First-principles data

| crystal | symmetry | system | method | remark | result | measured |
|---|---|---|---|---|---|---|
| rhombohedral S31Zn32 | No. 160 | spin-unpolarized | r2SCAN | - | calculated band gap 2.87 eV | - |
| triclinic Ba4N4V (011) | No. 2 | - | r2SCAN | - | work function 2.26 eV | - |
| hexagonal FeSb3Zr5 (10-10) | No. 193 | - | r2SCAN | on (10−10), with the saddle 0.46 eV below the gas | barrier to splitting gaseous H2O in r2SCAN 0.00 eV | - |
| monoclinic Ag2CdSSe3Si | No. 8 | - | G₀W₀@r2SCAN (with r2SCAN's spin-orbit coupling added) | - | calculated least direct gap by G0W0 with spin-orbit coupling 1.74 eV; calculated excess of the least direct gap over the band gap by G0W0 with spin-orbit coupling 0.08 eV | - |
| tetragonal As4In2SnZn | No. 121 | point defect H_i | the study of a defect (r2SCAN+rVV10, against HSE06's band edges) | - | defect's formation energy in mid-gap, under the growth that favours it 1.33 eV | - |
| hexagonal Fe3GeMn2 | No. 194 | - | r2SCAN | - | bulk modulus 123 GPa | - |
| rhombohedral cesium dichloroiodide | No. 166 | - | r2SCAN+rVV10 | - | volume 34.4 Å³/atom | volume = 35.27 Å³/atom (diffraction) |
| tetragonal C2HfNb (001) | No. 123 | - | r2SCAN | - | surface energy 1.76 J/m2 | - |
| orthorhombic InNd6Si2 | No. 71 | point defect Va_In⁰ | r2SCAN | 4f moments left out | change of the net moment by a vacancy -1.85 μB | - |
| orthorhombic Nd2O4Pd | No. 64 | - | r2SCAN | - | density 7.52 g/cm³; energy above competing phases 20 meV/atom | Nd2O4Pd (I4/mmm): density = 7.654 g/cm³ (X-ray density, X-ray powder diffraction) |
| tetragonal C2Ho2Mo | No. 136 | - | r2SCAN | - | shear modulus 89 GPa; Young's modulus 225 GPa | - |
| tetragonal FeGa8Zr2 | No. 123 | - | r2SCAN | - | bulk modulus 103 GPa | - |
| Ca2SF2 | P-3m1 | - | r2SCAN | - | shear modulus 43 GPa; Young's modulus 108 GPa | - |
| Cs3Eu4CdMo8O32 | P1 | - | r2SCAN | - | shear modulus 19 GPa; Young's modulus 50 GPa | - |
| rhombohedral Fe7V6 | No. 166 | - | r2SCAN | - | density 7.22 g/cm³; energy above competing phases 126 meV/atom; cohesive energy 4.66 eV/atom; states at Fermi level 0.86 per eV per atom | - |
| BiSb7Te12 | C2/m | Cu on Sb's site | a hydrogen-like model (on r2SCAN+rVV10's band mass) | a hydrogen-like estimate | defect's acceptor level, above the valence-band top 0.00 eV; defect's deepest level, from the nearer band edge 0.00 eV | - |
| monoclinic potassium chromium trifluoride | - | - | a search for hops corrected in HSE06 (with a learned potential, which alone relaxed some or all structures) | - | migration barrier for F by vacancies along the easiest path, by HSE06 0.419 eV | - |
| orthorhombic perovskite samarium scandate (121) | - | - | r2SCAN | - | surface energy 1.37 J/m2 | - |
| orthorhombic GaPt3Y4 (001) | No. 25 | - | BEEF-vdW, on RPBE's structures | - | adsorption energy of CO by BEEF-vdW -0.91 eV | - |
| triclinic Cd3FeHg8Te12 (111) | No. 1 | - | r2SCAN+rVV10 | may be polar | surface energy 0.37 J/m2 | - |
| hexagonal Ga3Sb3Ti10 | No. 189 | - | r2SCAN | - | net moment 0.00 μB/atom | - |
| AgRhTe4 | P2/m | - | r2SCAN+rVV10 | - | volume 26.3 Å³/atom | - |
| AgZnGaSe3 | I-42d | - | r2SCAN+rVV10 | - | density 5.59 g/cm³; energy above competing phases 15 meV/atom; cohesive energy 3.27 eV/atom | - |
| orthorhombic Ag2S3 | No. 43 | point defect Sb_S | r2SCAN, against HSE06's band edges | - | defect's donor level, below the conduction-band bottom 1.76 eV; defect's acceptor level, above the valence-band top 0.77 eV; defect's deepest level, from the nearer band edge 0.77 eV; peak of the defect's emission 0.98 eV; defect's classical barrier to capture 1.14 eV | - |